According to r2SCAN, TiTa₂Mo (space group P4/mmm) has a volume of 17.2 Å³/atom. At the SCAN+rVV10 level, WGe2 (space group I4/mmm) shows a volume of 14.7 Å³/atom. At the evGW@r2SCAN level, GaAlPAs (space group Pmm2) shows a calculated smallest direct gap of 2.355 eV. At the vdW-DF-cx level, Sr₂FeTaO₆ (space group P4/mmm) shows a volume of 12.4 Å³/atom. When Sr2FeTaO6 (P21/c) is measured, the volume is 12.57 Å³/atom (diffraction). According to HSE06, H₄NiO₂I₂ (space group Pmna) (under 2.5 GPa) has a calculated band gap of 2.11 eV. At the SevenNet-l3i5 (machine-learned potential) level, NbCuCo (space group P6₃/mmc) (remark: doubtful: it relaxed to a cell whose proportions differ from the given one's by over 8%) shows an elastic constant C11 of 192.5 GPa, an elastic constant C12 of 220.3 GPa, an elastic constant C13 of 124.4 GPa, an elastic constant C33 of 254.9 GPa and an elastic constant C44 of 30.90 GPa. At the SG4 level, beta-cristobalite SiO2 (space group I-42d) (+4.5% shear strain between [100] and [001]) shows a mean electron effective mass of 0.56 m_e. As measured, SiO2 (amorphous) has an electron mass of 0.5 m_e (film, tunnelling effective mass, thermally grown thin oxide, Fowler-Nordheim tunnelling). According to r2SCAN, Mg₂CdZnO₄ (space group P3m1) (-1.2% (0001) biaxial strain) (remark: doubtful) has a static dielectric constant of 7.5. According to LAK, LaFe₂Ga (space group P6₃/mmc) (with the lattice vectors of LaFe₂Si) has a net magnetic moment of 1.06 μB/atom. At the r2SCAN level, Ti₆Bi₂O (space group C2/m) shows a formation energy of -0.68 eV/atom. According to HSE06+D3, C₁₀H₅Cl₂NO₂ (space group P-1) (under 2 GPa) (remark: doubtful: two programs disagree under rVV10) has a hole mass (harmonic mean over directions) of 4.777 m_e. At the PBEsol level, Ga₈N₃Sb₅ (space group P3m1) shows a formation energy of 0.17 eV/atom.